First-principles data

At the PBEsol level, hexagonal Ba₅Ga₅Sn (P6̄m2, hexagonal) (+2.4% (0001) biaxial strain) shows an atomic volume of 30.7 A^3/atom. Experimentally, TaSi2 (P6422) has a volume of 14.47 Å³/atom (diffraction). According to MS0, C40 TaSi₂ (P6₄22, hexagonal) has an atomic volume of 14.3 A^3/atom.